Calculated properties

When Na₂ZnO₂ [R3̄m, No. 166] is calculated with r2SCAN (remark: doubtful: two programs disagree under PBEsol), the unit-cell edge length c is 23.46 Å.
We ran r2SCAN on LaNb₂Ru₃ [P4/mmm, No. 123] (+0.8% biaxial strain in the (100) plane) and found that its unit-cell edge length c is 10.84 Å, its crystal density is 9.547 g/cm3, its ⟨dNN⟩ is 2.739 Å, its minimum distance from Ru to its nearest neighbors is 2.620 Å, its distance from ruthenium to the furthest atom in its first coordination sphere is 3.193 Å and its out-of-plane strain ε⊥ for the (100) orientation is -0.423 %.
We ran r2SCAN on BSiPN₄ [R3, No. 146] (+3% biaxial strain in the (10-10) plane) and found that its unit-cell edge length c is 13.96 Å, its crystal density is 2.434 g/cm3, its ⟨dNN⟩ is 1.513 Å, its minimum distance from B to its nearest neighbors is 1.451 Å, its distance from boron to the furthest atom in its first coordination sphere is 1.477 Å and its out-of-plane strain ε⊥ for the (101̄0) orientation is -1.281 %.
We ran PBEsol on YRhF₆ [R3̄, No. 148] and found that its unit-cell edge length c is 14.32 Å, its crystal density is 4.068 g/cm3 and its ⟨dNN⟩ is 1.991 Å.
We ran HSE06 on LaCu₂BiO₂Se₂ [P4mm, No. 99] (+1% biaxial strain in the (100) plane) and found that its unit-cell edge length c is 9.006 Å, its crystal density is 7.660 g/cm3, its ⟨dNN⟩ is 2.416 Å, its minimum distance from O to its nearest neighbors is 2.296 Å, its distance from oxygen to the furthest atom in its first coordination sphere is 2.406 Å and its out-of-plane strain ε⊥ for the (100) orientation is -0.642 %.
When MgZnO2 [P-6m2] (+3% biaxial strain in the (10-10) plane) is calculated with r2SCAN, the unit-cell edge length c is 4.404 Å, the crystal density is 4.428 g/cm3, the ⟨dNN⟩ is 1.997 Å, the minimum distance from Mg to its nearest neighbors is 1.995 Å, the distance from magnesium to the furthest atom in its first coordination sphere is 2.202 Å and the out-of-plane strain ε⊥ for the (101̄0) orientation is -3.633 %.
When Nb2IrPt5 [I4/mmm] (-1% uniaxial strain along [100]) is calculated with r2SCAN, the unit-cell edge length c is 8.054 Å, the crystal density is 18.16 g/cm3, the ⟨dNN⟩ is 2.756 Å, the minimum distance from Ir to its nearest neighbors is 2.756 Å, the distance from iridium to the furthest atom in its first coordination sphere is 2.810 Å and the avg. transverse strain εT is 0.314 %.
We ran PBEsol on CaCrF₆ [R3̄, No. 148] and found that its unit-cell edge length c is 14.06 Å, its crystal density is 2.711 g/cm3 and its ⟨dNN⟩ is 1.874 Å. Experimentally, it has a = 5.336, c = 14.153 Å (diffraction).
We ran HSE06 on GaAl₂NP₂ [P3m1, No. 156] (+0.5% biaxial strain in the (0001) plane) (remark: doubtful: the cell may not be fully relaxed) and found that its unit-cell edge length c is 8.992 Å and its out-of-plane strain ε⊥ for the (0001) orientation is -0.134 %.
When Ta2Si [I4/mcm] (+1.2% uniaxial strain along [100]) is calculated with r2SCAN, the unit-cell edge length c is 5.030 Å, the crystal density is 13.42 g/cm3, the ⟨dNN⟩ is 2.595 Å, the minimum distance from Si to its nearest neighbors is 2.515 Å, the distance from silicon to the furthest atom in its first coordination sphere is 2.638 Å and the avg. transverse strain εT is -0.375 %. When unstrained Ta2Si (C16, I4/mcm) is measured, the density is 13.5 g/cm³ (calculated from lattice constants). When unstrained Ta2Si (CuAl2 type, I4/mcm) is measured, a = 6.157, c = 5.04 Å.
When Ti₄Zn [I4/mmm, No. 139] (-1.2% biaxial strain in the (100) plane) is calculated with r2SCAN, the unit-cell edge length c is 19.67 Å, the crystal density is 5.221 g/cm3, the ⟨dNN⟩ is 2.799 Å, the minimum distance from Zn to its nearest neighbors is 2.765 Å, the distance from zinc to the furthest atom in its first coordination sphere is 2.914 Å and the out-of-plane strain ε⊥ for the (100) orientation is 1.070 %.
When B4 ZnO (-2% biaxial strain in the (10-10) plane) is calculated with HSE06, the unit-cell edge length c is 5.118 Å, the crystal density is 5.767 g/cm3, the ⟨dNN⟩ is 1.967 Å, the minimum distance from Zn to its nearest neighbors is 1.967 Å, the distance from zinc to the furthest atom in its first coordination sphere is 1.976 Å and the out-of-plane strain ε⊥ for the (101̄0) orientation is 2.157 %. When unstrained ZnO (P63mc) is measured, a = 3.25, c = 5.206 Å and the density is 5.606 g/cm³ (bulk).
When YHf2N3 [I4/mmm] is calculated with r2SCAN (remark: doubtful), the unit-cell edge length c is 13.85 Å.
We ran r2SCAN+D3(BJ) on Na2PtI6 [R-3] (+1.5% uniaxial strain along [11-20]) and found that its unit-cell edge length c is 18.94 Å, its crystal density is 5.270 g/cm3, its ⟨dNN⟩ is 2.804 Å, its minimum distance from Na to its nearest neighbors is 3.162 Å, its distance from sodium to the furthest atom in its first coordination sphere is 3.220 Å and its avg. transverse strain εT is -0.465 %.
We ran r2SCAN on Hg4ZnS5 [I-4m2] (-0.5% uniaxial strain along [100]) and found that its unit-cell edge length c is 29.56 Å, its crystal density is 6.948 g/cm3, its ⟨dNN⟩ is 2.501 Å, its minimum distance from Hg to its nearest neighbors is 2.556 Å, its distance from mercury to the furthest atom in its first coordination sphere is 2.561 Å and its avg. transverse strain εT is 0.176 %.
When Sc₂S [P4/nmm, No. 129] (+0.75% biaxial strain in the (100) plane) is calculated with r2SCAN, the unit-cell edge length c is 9.244 Å, the crystal density is 3.262 g/cm3, the ⟨dNN⟩ is 2.553 Å, the minimum distance from Sc to its nearest neighbors is 2.543 Å, the distance from scandium to the furthest atom in its first coordination sphere is 2.597 Å and the out-of-plane strain ε⊥ for the (100) orientation is -0.572 %.
We ran r2SCAN on LaNiCuGa [R3m, No. 160] (+3% uniaxial strain along [1-100]) and found that its unit-cell edge length c is 14.59 Å, its crystal density is 7.193 g/cm3, its ⟨dNN⟩ is 2.542 Å, its minimum distance from Ga to its nearest neighbors is 2.445 Å, its distance from gallium to the furthest atom in its first coordination sphere is 2.596 Å and its avg. transverse strain εT is -0.980 %.
We ran HSE06 on K2NiF4-type Rb₂MgF₄ [I4/mmm, No. 139] (+2% uniaxial strain along [100]) and found that its unit-cell edge length c is 13.83 Å, its crystal density is 3.851 g/cm3, its ⟨dNN⟩ is 2.263 Å, its minimum distance from Mg to its nearest neighbors is 1.990 Å, its distance from magnesium to the furthest atom in its first coordination sphere is 2.082 Å and its avg. transverse strain εT is -0.513 %. As measured, unstrained Rb2MgF4 (K2NiF4 type, I4/mmm) has a = 4.055, c = 13.79 Å.
When MgLi₄P₂ [P4₂/mnm, No. 136] is calculated with r2SCAN (remark: doubtful: two programs disagree under PBEsol), the unit-cell edge length c is 4.229 Å and the average distance from the Li site to its 9 nearest neighbors is 2.647 Å.
When wurtzite CdSe (-0.5% biaxial strain in the (10-10) plane) is calculated with r2SCAN, the unit-cell edge length c is 7.043 Å, the crystal density is 5.529 g/cm3, the ⟨dNN⟩ is 2.651 Å, the minimum distance from Cd to its nearest neighbors is 2.651 Å, the distance from cadmium to the furthest atom in its first coordination sphere is 2.655 Å and the out-of-plane strain ε⊥ for the (101̄0) orientation is 0.558 %. Measurements on unstrained CdSe (P63mc) find a density of 5.74 g/cm³ (300 K). Measurements on unstrained CdSe (wurtzite, P63mc) find a = 4.298, c = 7.002 Å (298 K, X-ray diffraction).
We ran r2SCAN on Ga₂SiSe [I4̄2d, No. 122] (+0.5% biaxial strain in the (100) plane) and found that its unit-cell edge length c is 11.54 Å, its crystal density is 4.398 g/cm3, its ⟨dNN⟩ is 2.431 Å, its minimum distance from Si to its nearest neighbors is 2.388 Å, its distance from silicon to the furthest atom in its first coordination sphere is 2.388 Å and its out-of-plane strain ε⊥ for the (100) orientation is -0.479 %.
We ran HSE06 on Cu2InGaS4 [I-4] (-1.5% uniaxial strain along [110]) and found that its unit-cell edge length c is 10.97 Å, its crystal density is 4.542 g/cm3, its ⟨dNN⟩ is 2.325 Å, its minimum distance from In to its nearest neighbors is 2.466 Å, its distance from indium to the furthest atom in its first coordination sphere is 2.469 Å and its avg. transverse strain εT is 0.443 %.
When BaMnGe [P4/nmm] is calculated with r2SCAN (remark: doubtful: this method may have relaxed the cell to another structure than the given one), the unit-cell edge length c is 10.07 Å and the crystal density is 4.567 g/cm3. In the lab, it shows c = 7.893 Å (powder, neutron diffraction at low temperature).
When KNaS₂O₅ [P2₁/m, No. 11] is calculated with PBEsol (remark: doubtful), the unit-cell edge length c is 9.017 Å.